Task: estimate the GGA-PBEsol result for orthorhombic Hf2TiSnO8 in No. 71 (uniaxial [010] strain of +1.5%).
Answer: V/N 12.0 Å³/atom

Q: What does PBE+rVV10L give for orthorhombic scandium niobate in No. 65 (uniaxial [100] strain of -0.75%)?
A: The calculated electronic band gap is 2.07 eV.
When unstrained ScNbO4 (monoclinic wolframite-type, P2/c) is measured, the band gap is 4.8 eV (powder, UV-vis diffuse reflectance).